Simulation summary

crystal  space group  system  functional  remark  result  expt.
orthorhombic CsPbBr3  Pnma  -1.5% biaxial strain in the (010) plane  GGA-PBEsol  -  directional harmonic mean hole mass ⟨1/mh*⟩⁻¹ 1.309 m_e; strain energy 1.299 meV per atom; direction-averaged in-plane stress σip (positive for tension) -0.356 GPa  unstrained CsPbBr3 (Pnma): hole mass = 0.26 m_e (angle-resolved photoelectron spectroscopy)
zirconium tin sulfide ZrSn2S6  No. 163  -  EV93  -  directional harmonic mean hole mass ⟨1/mh*⟩⁻¹ 1.163 m_e  -
POCl3  Pmn21  -  r²SCAN+D3(BJ)  doubtful  directional harmonic mean hole mass ⟨1/mh*⟩⁻¹ 2.563 m_e  -
scheelite gadolinium arsenate  -  -  r²SCAN  -  directional harmonic mean hole mass ⟨1/mh*⟩⁻¹ 2.087 m_e; largest local magnetic moment (spin contribution) 6.943 μB  -
ordered Si0.125Ge0.875  No. 115  at p = 6 GPa  rSCAN  -  directional harmonic mean hole mass ⟨1/mh*⟩⁻¹ 0.119 m_e  -
KCO2H  No. 63  biaxially strained by -2% in the (100) plane  AM05  doubtful  directional harmonic mean hole mass ⟨1/mh*⟩⁻¹ 2.969 m_e  -
As5 S3 Sb1 Se6  No. 8  +1.5% strain applied along the [100] axis  r²SCAN+D3(BJ)  -  directional harmonic mean hole mass ⟨1/mh*⟩⁻¹ 0.364 m_e; strain energy 0.082 meV per atom; axial stress under uniaxial loading (tensile positive) -0.194 GPa  -
lithium copper selenide LiCuSe  No. 194  -  vdW-DF3-opt2  -  directional harmonic mean hole mass ⟨1/mh*⟩⁻¹ 0.132 m_e; G_Hill 14.50 GPa; E_Hill 39.73 GPa; elastic stiffness c11 128.5 GPa; elastic stiffness c12 94.49 GPa  -